Computed values

compound & symmetry & case & method & remark & result & experiment \\
\hline
HfCs2Br3I3 & R3m, No. 160 & - & SevenNet-l3i5 (machine-learned potential) & - & formation energy -1.6 eV atom⁻¹ & - \\
AlCuAg2 & P4/mmm, No. 123 & P = 16 GPa & PBEsol & - & cell parameter a 3.869 Å; unit-cell edge length c 3.599 Å; crystallographic density Dx 9.443 g/cm^3; avg. NN distance rNN 2.642 Å & - \\
ordered Cd0.25Zn0.75S0.75Se0.25 & Cm, No. 8 & biaxially strained by +0.8% in the (001) plane & PBE0@PBE & - & calculated Eg^dir 3.178 eV & - \\
ordered PtS0.5Se0.5 & P-6m2, No. 187 & - & r²SCAN+rVV10 & - & formation energy 0.0 eV atom⁻¹ & - \\
SiGe7 & Amm2 & -1% uniaxial strain along [010] & PET-MAD-S 1.6 (machine-learned potential) & - & frequency of the lowest Γ-point optical mode (negative values denote imaginary frequencies) 59.32 cm-1 & - \\
As2Te2S & R3m & - & r²SCAN+rVV10 & - & calculated Eg^dir 0.748 eV & - \\
Li2FCl & P4/mmm, No. 123 & - & PBEsol & - & calculated bandgap energy 6.4 eV & - \\
B1 BaO & - & - & revTPSS & without LO-TO splitting & highest optical phonon frequency at Γ 108 cm-1 & highest zone-centre phonon = 146 cm⁻¹ (infrared TO mode) \\
ordered MoS0.75Te1.25 & Pm, No. 6 & biaxially strained by -1.5% in the (001) plane & PBE+D3(BJ) & - & DOS near EF (about ±0.4 eV) 0.386 states/eV per atom; E_strain 5.125 meV atom⁻¹; mean biaxial stress (tension positive) -2.479 GPa & - \\
ordered CuIn0.5Ga0.5Te2 & I-4, No. 82 & - & PBEsol & - & calculated Eg^dir 0.203 eV & CuIn0.5Ga0.5Te2 (alloy, I-42d): band gap = 1.27 eV (film, optical absorption) \\
MoHg6 & Fm-3m & - & PBEsol & doubtful & DOS near EF (about ±0.2 eV) 0.384 states/eV per atom & - \\
Zr3Si3N8 & P-6 & - & MACE-MPA-0 (machine-learned potential) & - & C44 19.71 GPa; Poisson's ratio (Voigt–Reuss–Hill average) 0.434 & - \\
TiTaCSi & R3m & - & r2SCAN & - & DOS near EF (about ±0.2 eV) 0.554 states/eV per atom; ⟨vF⟩ 4.681 10⁵ m/s & - \\
NbHfO4 & R-3m, No. 166 & - & SevenNet-l3i5 (machine-learned potential) & - & C44 128.0 GPa; Poisson's ratio (Voigt–Reuss–Hill average) 0.353; longitudinal acoustic velocity (polycrystalline average) 6.396 km s⁻¹; S-wave velocity of the polycrystalline material 3.047 km s⁻¹; Debye temperature from elastic constants 461.4 K & - \\
SnZrSSe3 & P3m1, No. 156 & biaxially strained by -1.2% in the (0001) plane & SevenNet-l3i5+D3(BJ) (machine-learned potential) & - & E_strain 2.808 meV atom⁻¹; mean biaxial stress (tension positive) -1.536 GPa & - \\
GeSi3 & P-4m2 & - & PET-OMAD-S (machine-learned potential) & - & Hill shear modulus 48.02 GPa; Young's modulus E in the Hill approximation 120.6 GPa; C11 154.2 GPa; C12 33.87 GPa; C13 59.05 GPa; C33 128.2 GPa & - \\